At the DSH level, trigonal calcium nitride (P-3m1) shows a computed band gap of 3.21 eV. In the lab, Ca3N2 (α, anti-bixbyite, Ia-3) shows a band gap of 1.55 eV.

According to rMS-RPBEl, trigonal Y3SbTe2 (P-3m1) has a computed band gap of 0.00 eV.

According to DFT-LDA, WSSe (P-3m1) has a computed band gap of 0.69 eV. Experimentally, WSSe (P3m1) has an optical gap of 1.9 eV (film, 1 layer, 0 K, photoluminescence).

At the WC level, tetragonal MgZn2S2Se (I-4m2) (+0.75% [110]/[001] shear strain) shows a computed band gap of 1.84 eV.